We ran LDA on V<sub>4</sub>RhPt (space group F-43m, #216) and found that its average DOS within approximately ±0.2 eV of the Fermi level is 0.943 states/eV per atom.

We ran GW (G0W0 from r2SCAN) on C<sub>2</sub>H<sub>6</sub>Br<sub>2</sub>SSe (space group P2<sub>1</sub>/c, #14) (1.5 GPa) and found that its calculated minimum direct band gap is 4.092 eV.

We ran SOGGA11 on LaCrCl<sub>2</sub>F<sub>4</sub> (space group I4/mmm, #139) (under biaxial strain of +1% in the (001) plane) and found that its calculated energy gap is 1.31 eV.

When CoNiSi<sub>4</sub> (space group Pmmn, #59) (under biaxial strain of -3% in the (100) plane) is calculated with GFN1-xTB (tight binding) (remark: doubtful: it relaxed to a cell whose proportions differ from the given one's by over 8%), the V/N is 14.0 A^3/atom.

When Cd3SbI3 (space group Pm) is calculated with MACE-MPA-0 (machine-learned potential), the Voigt–Reuss–Hill shear modulus is 5.39 GPa, the Young's modulus E in the Hill approximation is 13.99 GPa, the polycrystalline Poisson's ratio ν (Hill average) is 0.297, the longitudinal sound speed in the polycrystalline material is 2.020 km/s, the polycrystalline transverse sound velocity is 1.085 km/s and the Debye temperature from elastic wave velocities is 102.6 K.

We ran SevenNet-l3i5 (machine-learned potential) on ScZrNi<sub>4</sub>Al<sub>2</sub> (space group P-6m2, #187) and found that its softest optical mode frequency at q = 0 (negative if unstable) is 98.29 cm⁻¹.

We ran PBEsol on SrFe<sub>2</sub>Se<sub>4</sub> (space group I4/m, #87) (under biaxial strain of +1.6% in the (001) plane) and found that its V/N is 21.7 A^3/atom.

We ran PBEsol on Ga<sub>3</sub>Al<sub>2</sub>P<sub>2</sub>Sb<sub>3</sub> (space group I-4m2, #119) and found that its density is 4.559 g/cc, its mean nearest-neighbour (NN) spacing is 2.501 Å, its a is 4.146 Å, its c is 29.26 Å and its average nearest-neighbor distance at the 4-coordinate P site is 2.433 Å.

When CuSi (space group P6<sub>3</sub>/mmc, #194) is calculated with SCAN (remark: doubtful: it includes the strain energy of another functional's geometry), the E<sub>form</sub> is 0.43 eV per atom.

We ran BEEF-vdW on Fe<sub>7</sub>Ni<sub>3</sub> (space group C2/m, #12) (under uniaxial strain of +2% in the [001] direction) and found that its average DOS within approximately ±0.2 eV of the Fermi level is 0.985 states/eV per atom, its spin polarization near the Fermi level is -42.45 % and its maximum site-projected spin moment is 2.497 μB.

When MgHg<sub>3</sub>SeTe<sub>3</sub> (space group R3m, #160) is calculated with PBEsol (remark: without LO-TO splitting), the ω<sub>max</sub>(Γ) is 236 cm⁻¹.

When MoPF<sub>6</sub> (space group R-3, #148) is calculated with WC, the maximum site-projected spin moment is 1.685 μB.

We ran HSE06 on Fe<sub>4</sub>IrCoSi<sub>2</sub> (space group P-4m2, #115) and found that its E<sub>form</sub> is -0.38 eV per atom.

We ran PBEsol on HfZrTi<sub>4</sub>Mo<sub>2</sub>C<sub>6</sub> (space group Pm, #6) and found that its average DOS within approximately ±0.4 eV of the Fermi level is 0.660 states/eV per atom, its spin polarization near the Fermi level is 0.84 % and its maximum site-projected spin moment is 0.213 μB.

When Co<sub>3</sub>AgAl<sub>4</sub> (space group P4/mmm, #123) is calculated with PET-MAD-S 1.6 (machine-learned potential), the V/N is 12.5 A^3/atom.

When Ni<sub>7</sub>Cu<sub>2</sub> (space group P-31m, #162) is calculated with r²SCAN, the bulk elastic modulus is 204 GPa.

We ran AM05 on MgHgS2 (space group Pmc21) and found that its hole effective mass m<sub>h</sub>* harmonically averaged over directions is 0.493 m₀.

When ZrMo<sub>2</sub>Se<sub>8</sub> (space group P-3m1, #164) is calculated with r2SCAN+D3(BJ), the V/N is 28.5 A^3/atom.

We ran PBEsol on β-Ge3N4 (space group P63/m) (+2.4% shear strain between [1-100] and [11-20]) (remark: doubtful: two programs disagree under PBEsol) and found that its hole effective mass m<sub>h</sub>* harmonically averaged over directions is 6.165 m₀.

When Hg<sub>3</sub>STe<sub>2</sub> (space group P3m1, #156) (at the lattice parameters of Cd<sub>3</sub>STe<sub>2</sub>) is calculated with PBEsol, the single-crystal elastic constant C44 is 10.33 GPa, the polycrystalline Poisson's ratio ν (Hill average) is 0.386, the longitudinal sound speed in the polycrystalline material is 2.870 km/s, the polycrystalline transverse sound velocity is 1.238 km/s and the Debye temperature from elastic wave velocities is 132.6 K.

Experiment gives unstrained Cu (Fm-3m) a volume of 11.60 Å³/atom (diffraction). We ran PBEsol on Cu (under uniaxial strain of -1.5% in the [001] direction) and found that its V/N is 11.4 A^3/atom.

When V15Fe (space group Cmmm) is calculated with r²SCAN, the V/N is 13.0 A^3/atom.

We ran MS-B86bl on TaNbO<sub>5</sub> (space group P4/nmm, #129) and found that its E<sub>form</sub> is -2.61 eV per atom.

In experiments on unstrained C4H5NO4S (P-1), the volume is 10.29 Å³/atom (150 K, diffraction). We ran rVV10 on C<sub>4</sub>H<sub>5</sub>NO<sub>4</sub>S (space group P-1, #2) (under biaxial strain of +2% in the (100) plane) and found that its V/N is 10.1 A^3/atom.

We ran DD-RSH-CAM on Ag<sub>2</sub>CuPS<sub>4</sub> (space group Aem2, #39) and found that its calculated energy gap is 2.65 eV.

We ran r2SCAN+rVV10 on Li<sub>4</sub>CoN<sub>2</sub> (space group Immm, #71) and found that its maximum site-projected spin moment is 2.219 μB.

When CdSn<sub>3</sub>S<sub>3</sub>Se (space group R3m, #160) is calculated with r²SCAN, the E<sub>form</sub> is -0.46 eV per atom.

When C<sub>6</sub>H<sub>8</sub>As<sub>2</sub> (space group P2<sub>1</sub>/c, #14) is calculated with r2SCAN+D4 (remark: doubtful: it includes the strain energy of another functional's geometry), the E<sub>form</sub> is 0.06 eV per atom.

When C4H11NO2Te (space group Pmn21) (at 1.5 GPa) is calculated with rVV10, the softest optical mode frequency at q = 0 (negative if unstable) is 50.12 cm⁻¹.

When unstrained Ba2YNbO6 (Fm-3m) is measured, the static permittivity is 29 (ceramic, 300 K, at 4.9 GHz). When Ba<sub>2</sub>YNbO<sub>6</sub> (space group Fm-3m, #225) (uniaxially strained by +1% along [111], zero transverse strain) is calculated with PBEsol, the static dielectric constant is 90.3.

When BaCuGa<sub>3</sub> (space group I4mm, #107) (under biaxial strain of +1.6% in the (001) plane) is calculated with PBEsol, the average DOS within approximately ±0.2 eV of the Fermi level is 0.434 states/eV per atom, the energy relative to the unstrained structure is 2.617 meV atom⁻¹ and the avg. in-plane stress (+ = tension) is 1.302 GPa.

When NbRu<sub>2</sub>Pt (space group P4/mmm, #123) is calculated with PET-OMat-S (machine-learned potential), the single-crystal elastic constant C44 is 195.5 GPa, the polycrystalline Poisson's ratio ν (Hill average) is 0.261, the longitudinal sound speed in the polycrystalline material is 5.787 km/s, the polycrystalline transverse sound velocity is 3.291 km/s and the Debye temperature from elastic wave velocities is 440.8 K.